Crystal, Symmetry, Case, Method, Remark, Result, measured
half-Heusler InLiGe, -, -, DFT-PBEsol, -, heat of formation -0.26 eV atom⁻¹, -
AlY2BN4, Cm, P = 2.5 GPa, DFT-PBE, -, volume 13.0 Å^3/atom, -
Sn2Au3Cu3, P-6m2, -, DFT-PBEsol, -, average DOS within approximately ±0.2 eV of the Fermi level 0.268 states/eV per atom, -
Sb2SSeTe, R3m, -0.75% isotropic strain within the (0001) plane, PBE+D3(BJ), -, lowest q = 0 optical phonon frequency ν_opt (minus sign if imaginary) 50.69 cm-1, -
Cu6SeO5, Cm, -, rSCAN, -, volume 12.2 Å^3/atom, -
In2SeS, -, sheet, DFT-PBEsol, doubtful, ionisation energy 6.30 eV, -
AlB5N6, P-62m, -, PBE+D3, -, heat of formation -1.12 eV atom⁻¹, -
Ag2PbGeO4, P-3m1, at 4 GPa, HSE03, -, calculated electronic band gap 0.00 eV, -
CuPt-ordered In2PAs, -, +3% isotropic strain within the (10-10) plane, PET-OMAD-S (machine-learned potential), -, volume 27.8 Å^3/atom, -
V4S3Se3Te2, Pm, -, DFT (LDA), doubtful: it includes the strain energy of another functional's geometry, heat of formation -0.77 eV atom⁻¹, -
SnZnS2, P4mm, -, LDA (VWN), doubtful, average DOS within approximately ±0.2 eV of the Fermi level 0.189 states/eV per atom, -
Al2Ga2Sb3As, Fmm2, -, DFT-PBE, -, volume 28.4 Å^3/atom, -
Ni12LiAl3, P4/mmm, -, DFT (LDA), -, magnetic moment 0.17 μ_B/atom, -
delafossite TaCuN2, -, "+2.4% (0001) biaxial strain, out-of-plane dimension fixed", MACE-MPA-0 (machine-learned potential), -, strain energy Es 20.93 meV per atom; half-trace of the in-plane stress tensor (compression negative) 10.32 GPa, -
PtTe2, P-3m1, -, optB88-vdW, -, volume 25.9 Å^3/atom, volume 24.43 Å³/atom (diffraction)
ZrTi2SrO6, P4/mmm, -, DFT-PBEsol, -, bulk elastic modulus 197 GPa, -